hexagonal KCuS in P63/mmc / DFT-HSE06 / mean atomic volume 22 A^3/atom
tetragonal MgSc3Pd2 in P4/mmm / PET-MAD-S 1.6 (machine-learned potential) / elastic tensor component C44 41.17 GPa / Voigt-Reuss-Hill Poisson ratio ν_VRH 0.315 / longitudinal sound speed in the polycrystalline material 4.434 km s⁻¹ / S-wave velocity of the polycrystalline material 2.304 km s⁻¹ / Debye temperature from elastic constants 284.6 K
tetragonal OF2 in I41/amd, at a pressure of 2 GPa / rVV10 (remark: without LO-TO splitting) / highest phonon wavenumber at q = 0 (without LO–TO splitting) 917 cm-1
trigonal MgCd7Te8 in P3m1 / DSH / calculated Eg 2.1 eV
monoclinic LaVO4 in C2/c, constrained to the LaNbO4 lattice / DFT-HSE06 / calculated Eg 4.5 eV [experiment: LaVO4 (P21/c): optical gap 3.4 eV (roughly, from a Tauc plot that assumes an indirect gap, at room temperature, by diffuse reflectance, on a polycrystal)]
orthorhombic NbRu in Cmmm / DFT (LDA) / density of states within about 0.4 eV of the Fermi energy 0.981 states/eV per atom
triclinic ZnZrPbO5 in P-1 / DFT-PBEsol (remark: without LO-TO splitting) / highest phonon wavenumber at q = 0 (without LO–TO splitting) 693 cm-1
WO2Cl2 in Pmc21, -2% biaxial strain in the (100) plane / DFT-HSE06 / calculated Eg 2.8 eV [experiment: unstrained WO2Cl2 (Cc): band gap 2.8 eV (UV-vis diffuse reflectance)]
L12 Ni3Co / DFT-HSE06 / calculated Eg 0.0 eV
orthorhombic MgZn2S3 in Immm / DFT-PBEsol / calculated Eg 0.4 eV
rhombohedral CdZn4Se2Te3 in R3m / DFT-PBEsol / elastic tensor component C33 98.44 GPa / elastic tensor component C44 18.86 GPa / Voigt-Reuss-Hill Poisson ratio ν_VRH 0.313 / longitudinal sound speed in the polycrystalline material 3.779 km s⁻¹ / S-wave velocity of the polycrystalline material 1.970 km s⁻¹ / Debye temperature from elastic constants 219.4 K
tetragonal Ba2SrIn in P4/mmm / DFT-PBEsol / E_f -0.2 eV atom⁻¹
Cr3Si-type Ti3Pt, shear strain of +3% between the [001] and [110] directions / DFT (LDA) / density of states within about 0.2 eV of the Fermi energy 1.264 states/eV per atom
tetragonal Ga3Al2N2As3 in I-4m2 / DFT-r2SCAN / lowest zone-center optical phonon frequency (negative if imaginary) 66.82 cm-1
tetragonal NbPt in P4/mmm / DFT-PBEsol (remark: without LO-TO splitting) / highest phonon wavenumber at q = 0 (without LO–TO splitting) 193 cm-1
AgIrCu in P4/nmm / DFT-PBEsol (remark: without LO-TO splitting) / highest phonon wavenumber at q = 0 (without LO–TO splitting) 249 cm-1